{"compound": "Si2CN4", "space_group": "Aea2", "system": "+1.5% shear strain between [001] and [100]", "method": "GW (G₀W₀@r2SCAN)", "calculated direct gap Eg,dir [eV]": 6.857}
{"compound": "Ga4AlP4Sb", "space_group": "Imm2", "system": "-2% biaxial strain in the (001) plane", "method": "HSE06", "calculated direct gap Eg,dir [eV]": 1.369, "E(ε) − E(0) [meV/atom]": 7.648, "average in-plane stress (tensile positive) [GPa]": -2.862}
{"compound": "Al3As2Sb", "space_group": "Imm2", "method": "LDA", "calculated direct gap Eg,dir [eV]": 1.022}
{"compound": "Li4AgCl5", "space_group": "R3m", "system": "+2% uniaxial strain along [1-100]", "method": "HSE12s", "calculated direct gap Eg,dir [eV]": 4.402}
{"compound": "tetradymite-type Te2Bi2Se", "experiment": "band gap 0.3 eV (kawazulite, rhombohedral tetradymite-type, single crystal, 295 K, infrared reflectance with Kramers-Kronig analysis)", "method": "r2SCANh", "calculated direct gap Eg,dir [eV]": 0.804}
{"compound": "Cu3Sc3SiSe8", "space_group": "P-4", "method": "GW (G₀W₀@r2SCAN)", "calculated direct gap Eg,dir [eV]": 2.153}
{"compound": "NaSrCdBi", "space_group": "F-43m", "method": "HSE06", "remark": "doubtful: the gap is so narrow that the bands may be crossed or inverted", "calculated direct gap Eg,dir [eV]": 0.101}
{"compound": "KCaI2Br", "space_group": "P1", "system": "+2% biaxial strain in the (001) plane", "method": "HSE06", "calculated direct gap Eg,dir [eV]": 4.974}
{"compound": "LaYV2O8", "space_group": "I-4", "system": "-2% biaxial strain in the (100) plane", "method": "HSE06", "calculated direct gap Eg,dir [eV]": 4.460}
{"compound": "Cu2InGaS4", "space_group": "I-4", "method": "HSE06", "calculated direct gap Eg,dir [eV]": 3.213}
{"compound": "CaCu2SiSe4", "space_group": "I-42m", "method": "GW (G₀W₀@HSE06)", "remark": "doubtful: the k-mesh, or the interpolation on it, may be too coarse", "calculated direct gap Eg,dir [eV]": 2.510}
{"compound": "Ga2AlP3", "space_group": "P3m1", "method": "HSE06", "calculated direct gap Eg,dir [eV]": 2.891}
{"compound": "γ-tungstic oxide", "experiment": "smallest direct gap 3.5 eV (direct optical gap, photoelectrochemical)", "method": "LAK", "remark": "doubtful: the cells may differ in a second way, such as a distortion that only some of them made, so their differences needn't come from the stated change", "calculated direct gap Eg,dir [eV]": 2.303}
{"compound": "BiIn2SbTe6", "space_group": "Cm", "method": "BEEF-vdW", "remark": "doubtful: the gap is so narrow that the bands may be crossed or inverted", "calculated direct gap Eg,dir [eV]": 0.159}
{"compound": "Li2TeIBr5", "space_group": "Cm", "system": "-2% uniaxial strain along [100]", "method": "r2SCAN+D4", "calculated direct gap Eg,dir [eV]": 2.436}
{"compound": "Cs2KRbAu4Se4", "space_group": "Imm2", "system": "+2% uniaxial strain along [100], other dimensions held", "method": "HISS", "calculated direct gap Eg,dir [eV]": 3.164}
{"compound": "NaGaBr3", "space_group": "C2/m", "method": "HSE06", "calculated direct gap Eg,dir [eV]": 4.283}
{"compound": "ferroelectric LN", "system": "+2.4% uniaxial strain along [0001]", "experiment": "unstrained LiNbO3 (R3c): smallest direct gap 4.0 eV (single crystal, 298 K, direct transition)", "method": "QSGW", "calculated direct gap Eg,dir [eV]": 6.315}
{"compound": "LiBa2CuAs2", "space_group": "P-6m2", "system": "on the lattice of LiBa2CuSb2", "method": "HSE06", "calculated direct gap Eg,dir [eV]": 0.679}
{"compound": "NaBa2TaO5", "space_group": "Immm", "method": "r2SCAN+D3(BJ)-ATM", "calculated direct gap Eg,dir [eV]": 3.518}
{"compound": "AgCaSbO4", "space_group": "I-4", "method": "HSE06", "remark": "doubtful: it relaxed to a cell whose proportions differ from the given one's by over 8%", "calculated direct gap Eg,dir [eV]": 3.079, "orientationally averaged effective hole mass (harmonic average) [m_0]": 6.161}
{"compound": "MoBr6", "space_group": "R-3", "method": "HSE06", "calculated direct gap Eg,dir [eV]": 0.788}
{"compound": "Li2MgHgF6", "space_group": "R3", "system": "+2% uniaxial strain along [0001]", "method": "vdW-DF3-opt1", "calculated direct gap Eg,dir [eV]": 2.943}
{"compound": "Rh2O3(II)-type indium sesquioxide", "system": "+1.5% uniaxial strain along [010], other dimensions held", "experiment": "unstrained In2O3 (Ia-3): band gap 2.6 eV", "method": "evGW0@PBEsol", "calculated direct gap Eg,dir [eV]": 1.749}
{"compound": "In2GaN3", "space_group": "P-3m1", "system": "+2% biaxial strain in the (0001) plane", "method": "GLLB-SC", "calculated direct gap Eg,dir [eV]": 0.939}
{"compound": "AgBiOTe", "space_group": "P4/nmm", "system": "+0.75% shear strain between [001] and [110]", "method": "PBEsol", "remark": "doubtful: the gap is so narrow that the bands may be crossed or inverted", "calculated direct gap Eg,dir [eV]": 0.415}
{"compound": "iron diarsenide", "space_group": "Pnnm", "system": "at 2 GPa", "method": "HSE06", "remark": "doubtful: the k-points may have missed a band edge, or a crossing of bands", "calculated direct gap Eg,dir [eV]": 1.769}
{"compound": "Sr2CuInO3S", "space_group": "P4/nmm", "experiment": "band gap 2.29 eV (powder, diffuse reflectance)", "method": "GW (G₀W₀@r2SCAN)", "calculated direct gap Eg,dir [eV]": 1.754}
{"compound": "Cs2Na3LiBiAs", "space_group": "Pm", "method": "PBEsol+D3", "calculated direct gap Eg,dir [eV]": 0.202}
{"compound": "Sr2Sc2O5", "space_group": "C2/m", "method": "r2SCAN", "calculated direct gap Eg,dir [eV]": 4.395}
{"compound": "Cd2Mg5O7", "space_group": "R3m", "method": "HSE06", "calculated direct gap Eg,dir [eV]": 1.592, "orientationally averaged effective hole mass (harmonic average) [m_0]": 1.272}
{"compound": "ordered Ba0.25Ca0.75Se", "space_group": "P4/mmm", "system": "at 2 GPa", "method": "DSH", "calculated direct gap Eg,dir [eV]": 3.459}